DFT results

As measured, ZrN (Fm-3m) has a volume of 11.99 Å³/atom (diffraction). According to r2SCAN meta-GGA, cubic zirconium(III) nitride has a volume of 12.0 Å³/atom. According to r2SCAN meta-GGA, Re3C (Cmcm) has a formation energy of 0.15 eV/atom. According to r2SCAN meta-GGA, tetragonal CaCu2O4 (I4_1/a) (remark: doubtful) has a hole mass (harmonic mean over directions) of 5.058 m_e. According to HSE06 hybrid DFT, trigonal CsTlTiCl6 (P3m1) has a calculated smallest direct gap of 3.546 eV. At the r²SCAN+D3(BJ) level, 1T-SnSSe (-1% biaxial strain in the (0001) plane) shows a calculated smallest direct gap of 1.744 eV. In experiments on CrTe1.6 (alloy, C2/m) at ambient pressure, the saturation moment per atom is 0.9231 μB (saturation magnetization). According to r²SCAN+rVV10, Cr5Te8 (P-3m1) (at 2 GPa) has a net magnetic moment of 1.12 μB/atom. According to GGA-PBEsol, Hg3GaN (Pm-3m) has a density of states within about 0.2 eV of the Fermi level of 0.515 states/eV per atom, an elastic constant C11 of 73.98 GPa, an elastic constant C12 of 52.34 GPa and an elastic constant C44 of -5.08 GPa. According to GGA-PBE, trigonal Ga5In3N8 (P3m1) has a lowest optical phonon at the zone centre (negative if imaginary) of 43.94 cm⁻¹. At the vdW-DF-C09 level, tetragonal potassium tetrafluoroargentate(II) (K2AgF4) (I4/mmm) (+0.75% biaxial strain in the (110) plane) shows a density of states within about 0.2 eV of the Fermi level of 0.391 states/eV per atom, an energy relative to the unstrained cell of 0.304 meV/atom and a mean in-plane stress, positive in tension of 0.398 GPa. According to HSE03, monoclinic iron(III) oxychloride (FeOCl) (P2/c) has a net magnetic moment of 0.00 μB/atom. At the GGA-PBE level, tetragonal Ni2NH (P-4m2) (at 16 GPa) shows a mean Fermi velocity of 1.830 10⁵ m/s. Experiment gives SnO2 (P42/mnm) a Debye temperature of 570 K. According to r2SCAN meta-GGA, alpha-PbO2-type tin(IV) oxide has an elastic Debye temperature of 526.0 K.